{"compound": "Nb2V3P2", "space_group": "C2/m", "method": "r²SCAN", "energy width ΔE of the hyperbolic window [eV]": 0.00, "mean imaginary dielectric constant ε₂ due to interband transitions at wavelengths of 800 to 2500 nm": 47}
{"compound": "CrMg2SrN4", "space_group": "Pmn21", "method": "r²SCAN", "shortest Cr–N distance [Å]": 1.72, "shortest Mg–N distance [Å]": 2.07, "shortest Sr–N distance [Å]": 2.48}
{"compound": "Zn11Sc", "space_group": "I41/amd", "method": "r²SCAN", "Sc 3d orbital occupancy per atom": 2.3, "centre of gravity of the occupied Sc 3d states with respect to the Fermi energy [eV]": -1.76, "Zn 3d orbital occupancy per atom": 10, "centre of gravity of the occupied Zn 3d states with respect to the Fermi energy [eV]": -8.10}
{"compound": "Fr2Li3GaO4", "space_group": "Ibam", "method": "r2SCAN shifted to the HSE06 gap", "direct-transition absorption onset at α = 1 × 10⁴ cm⁻¹ [eV]": 4.87, "computed E_onset − E_g [eV]": 0.06, "direct-transition absorption onset at α = 10 × 10⁴ cm⁻¹ [eV]": 5.80, "589 nm absorption coefficient due to k-conserving transitions [per μm]": 0.00, "photovoltaic efficiency limit of a 0.5 μm film from direct optical transitions [%]": 0.0}
{"compound": "Pd9Rh3Ta4", "space_group": "P-6m2", "method": "r²SCAN", "real relative permittivity (n² − k²) at 633 nm": 20, "dielectric loss factor ε″ at 633 nm wavelength": 35}
{"compound": "Pt3CuO6", "space_group": "Cmmm", "method": "r2SCAN+U", "real relative permittivity (n² − k²) at 633 nm": 12, "dielectric loss factor ε″ at 633 nm wavelength": 8.7}
{"compound": "CmF3", "space_group": "P63/mmc", "method": "r²SCAN", "total magnetization [μB per formula unit]": 7, "μ_0M [T]": 1.58}
{"compound": "C13H6F5NO2", "space_group": "P-1", "method": "r2SCAN+rVV10", "m_e* (36° from [11−1]) [m₀]": 2.0, "[1−10]-direction electron mass [m₀]": 3.1, "electron effective mass at 10° from the normal to the ab plane [m₀]": 14}
{"compound": "UHIBr", "space_group": "R3m", "method": "r2SCAN+rVV10", "CBM effective mass [m₀]": 1.60}
{"compound": "K3LiPb2O6", "space_group": "C2/m", "method": "r²SCAN", "zz component of the Li electric-field-gradient tensor in its principal axis system [×10²¹ V/m²]": 0.072, "lithium electric field gradient (EFG) asymmetry parameter": 0.60, "Li quadrupolar coupling magnitude [MHz]": 0.070, "max. NQR freq. (Li) [MHz]": 0.037, "zz component of the Pb electric-field-gradient tensor in its principal axis system [×10²¹ V/m²]": 9.85, "lead electric field gradient (EFG) asymmetry parameter": 0.12}
{"compound": "MnTbSi", "space_group": "P4/nmm", "method": "r²SCAN", "average QTAIM charge of Tb [e]": 1.34, "average QTAIM charge of Mn [e]": 0.32, "average QTAIM charge of Si [e]": -1.67}
{"compound": "Pd3AuAs8", "space_group": "R-3", "method": "r²SCAN", "reflectance (λ = 450 nm) [%]": 58, "reflectance (λ = 550 nm) [%]": 60, "reflectance (λ = 633 nm) [%]": 58, "reflectance (λ = 650 nm) [%]": 58}
{"compound": "Ag6Pt7", "space_group": "R-3m", "method": "r²SCAN", "mean imaginary dielectric constant ε₂ due to interband transitions at wavelengths of 800 to 2500 nm": 50}
{"compound": "Ba2PO3N", "space_group": "Pnma", "method": "r²SCAN", "C44 [GPa]": 32.4, "C55 [GPa]": 44.6, "C66 [GPa]": 47.2}
{"compound": "Y2Sc3PuS6", "space_group": "C2/m", "method": "r²SCAN", "μ_0M [T]": 0.27, "Fermi-level spin polarization [%]": -8}
{"compound": "C12H8Cl2N2", "space_group": "P21/c", "method": "r2SCAN+rVV10", "shear modulus [GPa]": 4.2, "elastic modulus (E) [GPa]": 11.3, "ν": 0.34, "mass density [g/cm3]": 1.60, "hydrostatic bulk modulus [GPa]": 11.6, "elastic anisotropy index Aᵁ": 11}
{"compound": "AgMn2S4", "space_group": "Fd-3m", "method": "r²SCAN", "m(Ag) [μ_B]": -0.07, "m(Mn) [μ_B]": 3.57, "m(S) [μ_B]": -0.13}
{"compound": "Pt9Zr2Mg", "space_group": "P4/mmm", "method": "r²SCAN", "unscreened plasma energy of the conduction electrons [eV]": 3.75, "lowest bare plasma energy over all polarisations [eV]": 3.58, "lowest volume plasmon energy E_p [eV]": 23.90, "opaque-surface solar absorptance α_sol [%]": 43, "light transmittance τ_v of a 10 nm layer [%]": 11, "energy width ΔE of the hyperbolic window [eV]": 0.00}
{"compound": "Ca2BN", "space_group": "C2/m", "method": "r2SCAN+rVV10", "mean atomic volume [Å³ per atom]": 19.6}
{"compound": "TaGaO4", "space_group": "C2/m", "method": "HSE", "computed direct band gap [eV]": 6.13, "computed fundamental gap including spin–orbit effects [eV]": 5.82, "computed smallest direct gap including spin–orbit coupling (SOC) [eV]": 6.08, "observed": "TaGaO4 (P2/c): band gap 4.61 eV (powder, diffuse reflectance)"}
{"compound": "AlRh5Ca2P2", "space_group": "P4/mbm", "method": "r²SCAN", "shortest Rh–P distance [Å]": 2.34, "shortest Ca–P distance [Å]": 2.74, "shortest Rh–Al distance [Å]": 2.75}
{"compound": "Sn2Hg3Cs2S8", "space_group": "P-1", "method": "r2SCAN+rVV10 shifted to the HSE06 gap", "principal refractive index at 589 nm (axis inclined 34° to c)": 2.38, "refractive index at 589 nm in a direction 43° from the a axis": 2.45, "n (λ = 589 nm, E at 44° to b)": 2.52}
{"compound": "CsSrC2O6", "space_group": "C2/c", "method": "r²SCAN", "4d-projected local density of states at the Fermi level per eV per strontium atom": 0.086, "2p-projected local density of states at the Fermi level per eV per carbon atom": 0.001, "2p-projected local density of states at the Fermi level per eV per oxygen atom": 0.73}
{"compound": "IrRh2Fe2Y2B4", "space_group": "Fmmm", "method": "r²SCAN", "zz component of the B electric-field-gradient tensor in its principal axis system [×10²¹ V/m²]": 0.83, "boron electric field gradient (EFG) asymmetry parameter": 0.98, "B quadrupolar coupling magnitude [MHz]": 0.811, "max. NQR freq. (B) [MHz]": 0.465}
{"compound": "In3AgSr", "space_group": "I4mm", "method": "r²SCAN", "average volume of strontium atoms by Bader partitioning [Å3]": 21.6, "average volume of silver atoms by Bader partitioning [Å3]": 26.9, "average volume of indium atoms by Bader partitioning [Å3]": 28.4}
{"compound": "ZrTeSe", "space_group": "P63mc", "method": "HSE", "computed energy gap [eV]": 0.24}
{"compound": "Sr4GaAl3", "space_group": "Pmm2", "method": "r²SCAN", "remark": "metallic, and in good metals electrons carry most of the heat", "ratio of bulk to shear moduli (K/G)": 1.76, "speed of longitudinal sound waves [km/s]": 4.15, "transverse sound velocity [km/s]": 2.36, "average elastic wave velocity v_m [km/s]": 2.63, "Θ_D [K]": 243, "minimum phonon thermal conductivity [W m⁻¹ K⁻¹]": 0.48}
{"compound": "C41H35FeNP2", "space_group": "P1", "method": "r2SCAN+rVV10", "CBM effective mass [m₀]": 8.20}
{"compound": "Y4SbTe2Se", "space_group": "P2/m", "method": "r2SCAN+rVV10", "mean imaginary dielectric constant ε₂ due to interband transitions at wavelengths of 800 to 2500 nm": 15}
{"compound": "MgCuNa2F6", "space_group": "P21/c", "method": "r²SCAN", "E_form [eV atom⁻¹]": -2.90}
{"compound": "InScZnSe3", "space_group": "P21/m", "method": "r2SCAN+rVV10", "energy offset between the first and second valence bands [eV]": 0.51}
{"compound": "Zr5Y", "space_group": "Amm2", "method": "r²SCAN", "CIELAB lightness": 83, "CIE 1976 a* coordinate": 0.00, "CIE b*": 1, "CIELAB chroma C*": 1}